First-principles data

Formula, Symmetry, Case, measured, Method, Volume per atom [A^3/atom]
As2Te3, Pnma, ISPIN = 1, "As2Te3 (C2/m): volume = 28.35 Å³/atom (300 K, diffraction)", r2SCAN+rVV10, 32.4
Li2Ba2GeSbS2, P-4m2, -, -, vdW-DF3-opt2, 24.2
LiGaO2, Cm, -, LiGaO2 (Pna21): volume = 10.75 Å³/atom (diffraction), HSE06, 10.7
ZnSc8Ti9N18, P-31m, -, -, r2SCAN, 10.2
HfAl4C4, R3m, -, -, r2SCAN, 11.7
AgCdIn2, P4/mmm, -, -, r2SCAN, 22.1
NaAl3(N3)N3, Pmn21, -, -, r2SCAN+rVV10, 11.2
Ca3ScGe4, Pmm2, -, -, r2SCAN, 23.0
SmInS3, Pmc21, -, -, HSE06+D3, 22.3
ZrTi3N3, Cm, -, -, r2SCAN, 11.6
HfPo2O6, Immm, -, -, HSE06, 12.4
Ti3Ge, Pm-3m, -, -, r2SCAN+rVV10, 15.8
Zr3Al, Pm-3n, -, Zr3Al (Pm-3m): volume = 21.18 Å³/atom (diffraction), r2SCAN, 21.3
Ga3OBr5, P-1, -, -, r2SCAN+rVV10, 28.8
TlMgBO3, P213, -, -, r2SCAN, 13.8
CrIr2O6, P42/mnm, -, -, r2SCAN+U, 10.3
Cs3SrSiS4I, P21, -, -, r2SCAN, 35.9
Rb6PtGe2O2S6, P-1, -, -, rev-vdW-DF2, 27.5
La2Zn3Al5, P4mm, -, -, PBEsol, 19.5
BaGeP2, I-42d, -, -, HSE06+D3, 24.4
YSc2Zr, R-3m, -, -, PBEsol, 24.7
FeS2O6, P-1, -, -, r2SCAN+U, 14.4
Tc5Si3, P4/mmm, -, -, r2SCAN, 13.2
K6Cd3V4S16, I-43d, -, -, r2SCAN, 26.8
PbAs2Te4, P21/m, -, -, r2SCAN+rVV10, 31.4
V3BeN, Cmcm, -, -, r2SCAN, 10.4
KSn2SbSe6, P-31m, -, -, r2SCAN, 32.4
Rb2KBa2W2O8(AsO4), P-1, -, -, r2SCAN, 20.7
SnSiTe2, Cm, -, -, r2SCAN, 29.3
Ca3Lu2Ta2Mo3O20, P2/c, -, -, HSE06, 12.6
K2Se3, Immm, -, K2Se3 (Cmc21): volume = 30.89 Å³/atom (diffraction), r2SCAN+rVV10, 28.1
Bi2Ge3Se6, Cm, -, -, r2SCAN+D4, 25.9